DFT results

monoclinic ordered Sn0.5Si0.5O2 in Pc (+1.5% (001) biaxial strain) was studied in PET-OMAD-S (machine-learned potential), where its volume equals 17.6 Å³ per atom.

Within PBE+U, tetragonal Sr2CoSi2O7 in P-421m is found to have a lattice constant a of 8.104 Å and a lattice constant c of 5.229 Å. In experiments on Sr2CoSi2O7 (P-421m), a = 8.03, c = 5.16 Å (295 K).

Within GGA-PBE, In2GeSiO7 in Cm (+1.2% biaxial strain in the (001) plane) is found to have a longest distance from Ge to its first shell of neighbours of 1.772 Å and a strain normal to the (001) plane of -1.250 %.

monoclinic Li6Hf2O7 in C2/c was studied in revPBE (remark: doubtful: it includes the strain energy of another functional's geometry), where its formation energy equals -2.46 eV per atom.

Within GGA-PBEsol, monoclinic Sn5C3 in Pm (at 3 GPa) is found to have a density of states within about 0.2 eV of the Fermi level of 0.340 states/eV per atom.

Within r²SCAN, Al2PAs in R3m (+3% biaxial strain in the (0001) plane) is found to have an energy relative to the unstrained cell of 21.36 meV/atom and a mean in-plane stress, positive in tension of 5.071 GPa.

Within r2SCAN+D3(BJ), monoclinic ordered W0.75Mo0.25STe in Pm (uniaxially strained by +3% along [010]) is found to have a longest distance from Te to its first shell of neighbours of 2.769 Å and a mean transverse strain of -1.029 %.

A 2D sheet of VZrSe4 was studied in PBE+rVV10L, where its work function equals 5.42 eV.

Within r²SCAN, bütschliite K2CaC2O6 (+3% equibiaxial strain in (0001), other strain components zero) is found to have an energy relative to the unstrained cell of 11.00 meV/atom and a mean in-plane stress, positive in tension of 4.215 GPa.

rhombohedral ordered MgSn0.5Ge0.5O3 in R3 (+1% (0001) biaxial strain) was studied in HSE06@PBE, where its calculated smallest direct gap equals 4.512 eV.

Within GGA-PBE, orthorhombic HfSnO4 in Cmmm (+1.6% equibiaxial strain in (100), other strain components zero) is found to have a static dielectric constant of 20.2.

Within GGA-PBE, tetragonal HfSn3O6 in P4/mmm (remark: doubtful: it includes the strain energy of another functional's geometry) is found to have a formation energy of -1.79 eV per atom.

Within GGA-PBEsol, orthorhombic V3Mn3Sn2 in Amm2 (-0.8% (001) biaxial strain) is found to have a volume of 14.1 Å³ per atom.

K2CuCl4 in P4/mmm (on the lattice of K2PdCl4) was studied in r2SCAN+rVV10, where its largest spin moment on one atom equals 0.554 μB.

La4Al3FeO12 in Im-3m (-1.2% biaxial strain in the (001) plane) was studied in LDA, where its largest spin moment on one atom equals 4.040 μB.

Within PET-MAD-S 1.6 (machine-learned potential), hexagonal Co2Al5 in P63/mmc is found to have a volume of 13.5 Å³ per atom. In experiments on it, the volume is 13.67 Å³/atom (diffraction).

Within GGA-PBEsol, ZrNbSi4 in F222 is found to have a volume of 15.2 Å³ per atom.

tetragonal ordered Hf0.75Ti0.25O2 in I-42m (at 12 GPa) was studied in GGA-PBEsol, where its lattice constant a equals 4.926 Å, its lattice constant c equals 10.09 Å, its density equals 9.644 g/cm³, its mean distance to the nearest neighbour equals 1.958 Å, its shortest distance from O to its first shell of neighbours equals 1.845 Å and its longest distance from O to its first shell of neighbours equals 2.132 Å.

Within GGA-PBEsol, tetragonal ordered Sr0.5Ca0.5RuO3 in I-42m (+2% (001) biaxial strain) is found to have a lattice constant a of 5.534 Å, a lattice constant c of 7.613 Å, a density of 6.067 g/cm³, a mean distance to the nearest neighbour of 2.050 Å, a shortest distance from Ru to its first shell of neighbours of 1.903 Å and a longest distance from Ru to its first shell of neighbours of 2.013 Å.

Within rev-vdW-DF2, alpha-AgF2 in Pbca is found to have a density of states within about 0.4 eV of the Fermi level of 0.603 states/eV per atom.

orthorhombic AuNiB in Pmn21 was studied in SevenNet-l3i5 (machine-learned potential) (remark: doubtful: it relaxed to a cell whose proportions differ from the given one's by over 8%), where its formation energy equals 0.10 eV per atom.

rhombohedral PbB2GeO6 in R-3 was studied in r²SCAN, where its mean electron effective mass equals 0.57 electron masses.

Li6Cl5I in Cmmm was studied in GGA-PBEsol, where its formation energy equals -1.76 eV per atom.

Within GGA-PBEsol, rhombohedral ordered Mg0.5Zn0.5O in R3m (at 8 GPa) is found to have a lattice constant a of 3.179 Å, a lattice constant c of 15.41 Å, a density of 4.495 g/cm³, a mean distance to the nearest neighbour of 1.934 Å, a shortest distance from Mg to its first shell of neighbours of 1.929 Å and a longest distance from Mg to its first shell of neighbours of 1.939 Å.